Calculated properties

In experiments on unstrained AlP (F-43m), the band gap is 2.45 eV (300 K, indirect absorption edge). We ran r²SCAN on AlP (P4₂/mnm) (+1.5% isotropic strain within the (100) plane) and found that its calculated energy band gap is 1.97 eV.